With LDA, we obtain for YNiC2 (Amm2) (-2% (001) biaxial strain) a volume of 11.2 Å³ per atom.

With PBE, we obtain for isoferroplatinum (FePt3) (remark: not the ground state) a volume of 14.9 Å³ per atom. As measured, it has a volume of 14.42 Å³/atom (diffraction).

Calculations on LaH2F (P6/mmm) (uniaxial [11-20] strain of -2%) with PET-OMAD-S (machine-learned potential) yield a volume of 16.9 Å³ per atom.

With non-SCC DFTB (tight binding), we obtain for cubic diamond (C) (uniaxial [001] strain of -3%) a volume of 5.6 Å³ per atom. Measurements on unstrained C (Fd-3m) find a volume of 5.67 Å³/atom (293 K, diffraction).